Q: What does DFT (PBEsol) give for Ag₂BaGe₂ in I4/mmm?
A: The volume per atom is 22.1 Å³ per atom.
Measurements on it find a volume of 22.42 Å³/atom (diffraction).

Task: estimate the DFT-LDA result for Ni₄Sc₂SiGeC₂ in Amm2 (remark: doubtful: the average over energy may be far from the value at the Fermi level itself, and can even change the other way).
Answer: DOS near E_F (about ±0.2 eV) 0.733 states/eV per atom

Task: estimate the RPA@r2SCAN result for IrNiBaSi₂ in I-4m2.
Answer: ΔE_f -0.57 eV atom⁻¹

Q: What does HSE06 hybrid DFT give for Ga₂In₂STe₅ in Cm?
A: The theoretical E_gap is 0.63 eV.

Q: What does EAM (force field) give for AlCuTi₂ in P2₁/m (-1.2% uniaxial strain along [100]) (remark: doubtful: it relaxed to a cell whose proportions differ from the given one's by over 8%)?
A: The volume per atom is 16.0 Å³ per atom.

Q: What does HSE06 hybrid DFT give for PtV₃TiZr in R3m?
A: The DOS near E_F (about ±0.2 eV) is 0.621 states/eV per atom.

Q: What does mTASK give for silver tantalate in Pm-3m?
A: The m_h* (harmonic average over directions) is 1.602 m_0.

Task: estimate the DFT (PBEsol) result for Nb7W in I4/mmm.
Answer: compression modulus 197 GPa

Task: estimate the SCAN+rVV10 result for MnSrSb₂ in P4/nmm (+0.75% biaxial strain in the (001) plane).
Answer: volume per atom 27.9 Å³ per atom

Q: What does HISS give for Zn₄RhIrSr₂ in Amm2 (+2.25% shear strain between [001] and [100])?
A: The DOS near E_F (about ±0.2 eV) is 0.415 states/eV per atom, the E(ε) − E(0) is 0.484 meV/atom and the τ_shear is 0.315 GPa.

Task: estimate the DFT-LDA result for Be₂Si₂P₃Sb in C2.
Answer: m_h* (harmonic average over directions) 0.287 m_0

Q: What does DFT (PBEsol) give for FeB in Pnma (spins 90° spiral)?
A: The net magnetic moment μ is 0.00 Bohr magnetons per atom.
In experiments on FeB (FeB type, Pnma), the saturation moment per atom is 0.56 μB (bulk magnetic measurements).

Q: What does HSE06 hybrid DFT give for WC-type tungsten mononitride (+3% uniaxial strain along [0001])?
A: The volume per atom is 10.2 Å³ per atom.
When unstrained WN (P-6m2) is measured, the volume is 10.23 Å³/atom (diffraction).

Task: estimate the WC result for tantalum(IV) oxide in I4₁/a.
Answer: CBM effective mass 1.53 m_0

Task: estimate the r2SCAN meta-GGA result for Pb₂SrTe₃ in P-3m1.
Answer: second-order elastic constant C13 30.04 GPa, second-order elastic constant C33 60.10 GPa, second-order elastic constant C44 35.77 GPa, polycrystalline Poisson's ratio ν (Hill average) 0.251, speed of sound (longitudinal, polycrystalline) 3.230 km s⁻¹ and aggregate shear-wave velocity V_S 1.862 km s⁻¹

Q: What does SCAN+rVV10 give for V8Au in I4/mmm?
A: The DOS near E_F (about ±0.2 eV) is 0.952 states/eV per atom.

Task: estimate the r2SCAN meta-GGA result for FeScBa₂O₆ in Fm-3m.
Answer: volume per atom 12.8 Å³ per atom

Q: What does rVV10 give for IrBa₂O₄ in I4/mmm (-0.8% biaxial strain in the (100) plane)?
A: The DOS near E_F (about ±0.2 eV) is 0.526 states/eV per atom.

Task: estimate the MACE-MPA-0 (machine-learned potential) result for AuBaGe₃ in I4mm.
Answer: second-order elastic constant C44 28.46 GPa, polycrystalline Poisson's ratio ν (Hill average) 0.331, speed of sound (longitudinal, polycrystalline) 3.456 km s⁻¹, aggregate shear-wave velocity V_S 1.736 km s⁻¹ and θ_D from the mean sound velocity 201.7 K

Q: What does RPA@r2SCAN give for YO₂ in I4₁/amd?
A: The ΔE_f is -2.68 eV atom⁻¹.

Q: What does r2SCAN meta-GGA give for Mg₂SrTe₃ in P-3m1?
A: The volume per atom is 29.8 Å³ per atom.

Q: What does PET-OMAD-S (machine-learned potential) give for TiS in P-6m2 (at 4 GPa)?
A: The volume per atom is 13.9 Å³ per atom.
In the lab, TiS (R-3m) at ambient pressure shows a volume of 14.86 Å³/atom (diffraction).

Task: estimate the r2SCAN meta-GGA result for In₄AgCu₂ in R-3m.
Answer: density ρ 7.943 g/cm^3, nearest-neighbor distance averaged over all atoms 2.674 Å, unit-cell parameter a 4.323 Å, lattice parameter c 26.90 Å and Cu-site bond length averaged over the 8 nearest neighbours 2.702 Å

Task: estimate the DFT-LDA result for WNbGe₂Si₂ in C2/m (-0.8% biaxial strain in the (001) plane).
Answer: volume per atom 14.3 Å³ per atom

Task: estimate the r2SCAN meta-GGA result for SnAg₃Pt₄ in I4/mmm (remark: doubtful: two programs disagree under PBEsol).
Answer: index of refraction at 193 nm 1.513

Q: What does r2SCAN meta-GGA give for 6H-Ta₂SrBa₃O₉ (+2.4% biaxial strain in the (0001) plane)?
A: The theoretical E_g (direct) is 4.437 eV.

Q: What does DFT (PBEsol) give for Li₂Ba₂SbBi in P-6m2?
A: The theoretical E_gap is 0.50 eV.

Task: estimate the rVV10 result for Zr2S3Se in Fmm2 (at 12 GPa).
Answer: distance from selenium to the furthest atom in its first coordination sphere 2.364 Å and (V − V_0)/V_0 -9.772 %

Task: estimate the DFT (PBEsol) result for HgCu₂GeOTe₃ in Cm.
Answer: volume per atom 23.5 Å³ per atom

Task: estimate the PET-OMat-S (machine-learned potential) result for anatase titania in I4₁/amd (-2% biaxial strain in the (001) plane).
Answer: E(ε) − E(0) 7.917 meV/atom and mean in-plane stress (negative in compression) -5.146 GPa

Q: What does GLLB-SC give for Al8C2S7O in Cm?
A: The theoretical E_g (direct) is 4.017 eV.

Q: What does PBEsol+DMFT give for Al₃CuPtNi in Pmm2?
A: The theoretical E_gap is 0.00 eV.